Calculated properties

r2SCAN+rVV10 run on scandium copper germanide (ScCuGe) in P-62m finished: width of the hyperbolic range of photon energy = 0.00 eV, chroma C* = 2, lightness L* = 75, redness a* = 0.00, yellowness b* = 2, least plasma energy over polarisations = 1.51 eV
r2SCAN+rVV10 run on K2CaH2F2 in I4/mmm finished: highest vibration at Γ, without the longitudinal shift = 1073 cm⁻¹, frequency of the strongest infrared line = 361 cm⁻¹, share of the strongest infrared line in the strength of all = 57 %, strength of the strongest infrared line = 3343 km/mol per formula unit, strength per volume of all the infrared lines = 44.50 km/mol per Å³
r2SCAN run on scandium tantalum aluminum carbide (Sc2TaAlC2) in P63/mmc finished: magnetic moment = 0.00 μB/atom
PBE run on tin ruthenium molybdenum oxide (Sn3RuMoO4) in R3m finished: magnetic moment = 0.00 μB/atom
r2SCAN run on intermetallic Y3Co3Ga8 in Immm finished: formation energy = -0.51 eV/atom
HSE06 run on BaHfN2 in P4/nmm finished: calculated least direct gap = 2.32 eV [experiment: smallest direct gap 2.18 eV (298 K, diffuse reflectance)]
r2SCAN run on silver gold chloride (AgAuCl2) in C2/m finished: hole mass in the heaviest direction = 13.17 mₑ, holes' distance to the next band at their edge = 0.67 eV, electrons' least distance to the next band, among the states near their edge = 3.12 eV, holes' least distance to the next band, among the states near their edge = 0.28 eV, greatest mass of either carrier in any direction in r2SCAN = 13.17 mₑ, greater of the two carriers' density-of-states masses in r2SCAN = 2.89 mₑ
r2SCAN run on wurtzite-stannite Cu2HgGeS4 in Pmn21 finished: magnetic moment = 0.00 μB/atom
PBE run on copper magnesium telluride (Cu2MgTe2) in P-3m1 finished: electron mass in the lightest direction = 0.18 mₑ, electron mass in the heaviest direction = 0.21 mₑ, density-of-states mass of the electrons = 0.68 mₑ, electrons' distance to the next band at their edge = 2.16 eV, electrons' least distance to the next band, among the states near their edge = 1.86 eV, hole mass in the lightest direction = 0.92 mₑ
the Bethe-Salpeter equation (on r2SCAN's bands) run on LiBaH3 (lithium barium hydride) in Pm-3m finished: binding energy of the lowest singlet exciton by the Bethe-Salpeter equation = 0.193 eV, height of the first bright exciton above the lowest singlet = 0.000 meV, separation of the lowest singlet from the first that isn't dark = 0.000 meV, total oscillator strength of the first bright exciton = 1.24 per nm³, best-polarised oscillator strength of the first bright exciton = 1.2 per nm³, height of the lowest singlet exciton above the lowest triplet = 27.5 meV
r2SCAN run on KTe2O6 in C2/m finished: density = 4.94 g/cm³, energy above competing phases = -34 meV/atom, cohesive energy = 3.76 eV/atom
r2SCAN+rVV10 run on rubidium hafnium selenide (Rb2HfSe3) in C2/c finished: volume = 33.5 Å³/atom
r2SCAN+rVV10, averaged at 300 K run on CaSb2S3I2 in C2/m finished: mean hole mass = 2.79 mₑ
r2SCAN, for the best-conducting or the mean polarisation run on TaSeS in R3m (remark: above a zero of ε1 at 1.89 eV that is too damped to count) finished: energy of the lowest plasmon for the best-conducting or the mean polarisation = 21.67 eV
r2SCAN run on AgAuCl4 (silver tetrachloroaurate) in C2/c finished: electron effective mass = 1.22 m_e
HSE06+D3 run on Cs6OSe2 in Fm-3m finished: volume = 35.6 Å³/atom
derived from HSE06 and from r2SCAN's bands fitted to HSE06's (with spin-orbit coupling) run on Be2GeO4 in I-42d, temperature: 300, bands: hse06, carriers: electrons, doping: 19 finished: calculated band gap with spin-orbit coupling = 6.01 eV
HSE06+D3 run on SiAsH in Pnma finished: calculated band gap = 2.30 eV
PBEsol run on CaCd2In in P4/mmm finished: magnetic moment = 0.00 μB/atom
r2SCAN+rVV10 run on aluminum tin oxide (Al2SnO4) in Ama2 finished: density = 4.06 g/cm³, energy above competing phases = 108 meV/atom, cohesive energy = 5.91 eV/atom
r2SCAN+rVV10 run on LuI2Br in C2 finished: electron effective mass = 0.79 m_e
r2SCAN run on magnesium nickel copper hydride (Mg3Ni2CuH3) in P-3m1 finished: magnetic moment = 0.00 μB/atom
a calculation of effective masses (r2SCAN on HSE06's structure, without spin-orbit coupling) run on NaSbO2 (sodium antimonite) in C2/c finished: mean hole mass = 1.50 mₑ, hole mass in the lightest direction = 0.78 mₑ, hole mass in the heaviest direction = 2.88 mₑ, density-of-states mass of the holes = 2.50 mₑ, holes' distance to the next band at their edge = 1.25 eV, holes' least distance to the next band, among the states near their edge = 0.87 eV
LDA run on Tc in P-3m1 finished: density = 11.77 g/cm³, states at Fermi level = 1.05 per eV per atom [experiment: Tc (P63/mmc): density 11.5 g/cm³ (at STP)]